Simulation summary

Calculations on Ga2TeSe [P-3m1] (+2% biaxial strain in the (0001) plane, other dimensions held) with HSE06@PBE yield a computed E$_g$^dir of 0.716 eV. When GaTe0.5Se0.5 (alloy, monoclinic, C2/m) is measured, the band gap is 1.8 eV (nanostructure, photoluminescence).
With HSE06@PBE, we obtain for barium zirconium oxide (BaZrO$_3$) [P4mm] (constrained to the PbZrO$_3$ lattice) a computed E$_g$^dir of 5.234 eV. In experiments on unstrained BaZrO3 (cubic perovskite, Pm-3m), the smallest direct gap is 4.89 eV (UV-visible transmittance).
Calculations on a nanosheet of InScSe$_2$Te with HSEsol yield a computed E$_g$^dir of 1.629 eV.
With GW (G0W0@PBE), we obtain for 1T-HfS2 [P-3m1] (+3.38% shear strain between [1-100] and [0001]) a computed E$_g$^dir of 2.774 eV.
Calculations on barium lead titanium oxide (BaPbTi$_2$O$_6$) [Pmm2] with r2SCAN+rVV10 yield a computed E$_g$^dir of 2.302 eV.
Calculations on gallium sulfide (GaS) [R-3m] with r2SCAN yield a computed E$_g$^dir of 1.998 eV. Experiment gives GaS (3-layer polytype, R-3m) a band gap of 2.55 eV (film, room-temperature photoluminescence).
Calculations on cubic perovskite ZrCaO$_3$ with HSEsol yield a computed E$_g$^dir of 5.267 eV.
With HSE06, we obtain for Ge2STe [Cm] (+1.2% uniaxial strain along [100]) a computed E$_g$^dir of 1.026 eV.
With HSE06, we obtain for AlBN$_2$ [P3m1] ((0001) plane strained biaxially by -3.6%) a computed E$_g$^dir of 6.411 eV.
With PBEsol, we obtain for AlBiFe2O6 [R3] a computed E$_g$^dir of 0.481 eV.
With GW (G0W0@LDA), we obtain for ZrPtS4 [P3m1] a computed E$_g$^dir of 1.816 eV.
Calculations on indium aluminum phosphide (InAl$_2$P$_3$) [Imm2] with HSE06@PBE yield a computed E$_g$^dir of 2.347 eV.
Calculations on Sn$_2$Si$_3$C$_5$ [Cm] with r2SCAN+D3(BJ) yield a computed E$_g$^dir of 1.975 eV.
Calculations on calcium titanium oxide (CaTiO$_3$) [Pm-3m] (constrained to the SrTiO$_3$ lattice) with HSE06 yield a computed E$_g$^dir of 3.737 eV. When unstrained CaTiO3 (orthorhombic perovskite, Pnma) is measured, the smallest direct gap is 3.5 eV (Gamma-Gamma, approximate).
With GW (G0W0@PBEsol), we obtain for BaCdMgTeO6 [F-43m] a computed E$_g$^dir of 1.279 eV.
Calculations on cubic perovskite PbSnO3 [Pm-3m] with r2SCAN+rVV10 yield a computed E$_g$^dir of 3.461 eV. Experimentally, PbSnO3 (Fd-3m) has a band gap of 2.8 eV (powder, UV-vis diffuse reflectance).
Calculations on scandium gallium aluminum oxide (Sc$_2$GaAlO$_6$) [R3] with GW (G0W0@PBEsol) yield a computed E$_g$^dir of 7.004 eV.
With HSE06, we obtain for a sheet of GeSe a computed E$_g$^dir of 1.257 eV.
With HSE06@PBE, we obtain for lead hafnium zirconium oxide (Pb$_2$HfZrO$_6$) [P4/mmm] a computed E$_g$^dir of 3.505 eV.
With HSE06@PBE, we obtain for indium aluminum oxide (InAlO$_3$) [R3c] ((0001) plane strained biaxially by -2%) a computed E$_g$^dir of 4.220 eV.
Calculations on Si$_2$N$_2$O [Cmc2$_1$] (under biaxial strain of +3% in the (001) plane, other dimensions fixed) with HSE06@PBE yield a computed E$_g$^dir of 6.004 eV.
Calculations on 3R-WS$_2$ [R3m] ((10-10) plane strained biaxially by -2%) with rev-vdW-DF2 yield a computed E$_g$^dir of 1.956 eV. Experiment gives unstrained WS2 (3R, R3m) a smallest direct gap of 2.06 eV (77 K, A exciton transition energy, exciton binding not added).
With PBEsol, we obtain for ZnGeO$_3$ [C2/m] a computed E$_g$^dir of 1.579 eV.
Calculations on a sheet of In6Se5S with HSE06@PBE yield a computed E$_g$^dir of 2.315 eV.
Calculations on copper aluminum gallium oxide (Cu$_2$AlGaO$_4$) [P-3m1] with r2SCAN0 yield a computed E$_g$^dir of 4.967 eV.
With PBE, we obtain for zinc cadmium tungsten nitride (ZnCd$_2$WN$_4$) [Pc] ((001) plane strained biaxially by +1.5%) a computed E$_g$^dir of 1.478 eV.
With LDA, we obtain for PbZrO3 [Amm2] (+0.8% biaxial strain in the (010) plane) a computed E$_g$^dir of 2.764 eV.
Calculations on Al3PAsSb [P3m1] (on the lattice of Ga3PAsSb) with revPBE yield a computed E$_g$^dir of 0.551 eV.
Calculations on Zn$_2$SSe [P3m1] (+1% uniaxial deformation along [0001]) with HSE06@PBE yield a computed E$_g$^dir of 2.429 eV.
Calculations on Mg2Cd3ZnTe6 [C222] (+1% uniaxial strain along [100], other dimensions held) with HSE06@PBE yield a computed E$_g$^dir of 1.940 eV.
With LAK, we obtain for Zn7S5Se2 [I-4m2] a computed E$_g$^dir of 2.888 eV.
Calculations on chalcopyrite InCuSe$_2$ with TASK yield a computed E$_g$^dir of 0.477 eV. Experiment gives it a band gap of 1.03 eV.